Calculated properties

Crystal, Symmetry, Case, Theory, Remark, Result, experiment
PbHfCO, #156, -, rev-vdW-DF2, -, formation energy -0.67 eV/atom, -
ordered Cu₂P₀.₅As₀.₅, #99, -, MACE-MPA-0 (machine-learned potential), -, bulk modulus 120 GPa, -
NbW2Mo, P2/m, -1% biaxial strain in the (001) plane, AM05, -, calculated band gap 0.00 eV, -
LuAl3O6, R3, -, SevenNet-l3i5 (machine-learned potential), -, formation energy -3.12 eV/atom, -
Au₂CuSn₃, #12, under uniaxial strain of -2% in the [010] direction, PBE, -, volume 22.2 Å³/atom, -
ordered Hg₀.₅Zn₀.₅S₀.₅Se₀.₅, #156, -, PBE, without LO-TO splitting, highest zone-center phonon frequency 274 cm-1, -
ScY₂InO₆, #146, -, LDA, -, formation energy -3.37 eV/atom, -
ordered ScSbSe₀.₅Te₂.₅, #160, -, PBE+D3(BJ), -, density 6.054 g/cm³; mean distance to the nearest neighbour 2.891 Å; lattice constant a 4.109 Å; lattice constant c 59.12 Å; mean distance from the Sc site to its 6 nearest neighbours 2.876 Å, -
SmPd2Ga2, I4/mmm, -2% biaxial strain in the (110) plane, SevenNet-l3i5 (machine-learned potential), doubtful: it relaxed to a cell whose proportions differ from the given one's by over 8%, volume 19.1 Å³/atom, "unstrained SmPd2Ga2 (I4/mmm): volume 18.52 Å³/atom (298 K, diffraction)"
ordered Al₀.₅Ga₀.₅F₃, #148, +1.5% isotropic strain within the (0001) plane, MACE-MPA-0 (machine-learned potential), -, volume 12.3 Å³/atom, -
ordered MgSe₀.₂₅Te₀.₇₅, #8, +1.5% isotropic strain within the (001) plane, PET-OMAD-S (machine-learned potential), -, "energy relative to the unstrained cell 2.038 meV/atom; mean in-plane stress, positive in tension 0.677 GPa", -
CoNiAl₂, #123, -2.4% isotropic strain within the (110) plane, PBE, -, strain normal to the (110) plane 4.124 %, -
LiGaMo₂O₈, #2, "-3.6% (010) biaxial strain, out-of-plane dimension fixed", r2SCAN+SOC, -, mean electron effective mass 5.55 m_e, -
Li₄CaCdSn₂, #166, -, r2SCAN+D3(BJ), -, volume 19.4 Å³/atom, -
ordered Ta₀.₂₅Nb₀.₇₅Sb, #43, -, MACE-MPA-0+D3(BJ) (machine-learned potential), -, volume 20.8 Å³/atom, -
PbZnTe₂, #156, -, LDA, -, elastic constant C11 56.81 GPa; elastic constant C12 24.09 GPa; elastic constant C13 19.85 GPa; elastic constant C33 50.21 GPa; elastic constant C44 -15.93 GPa, -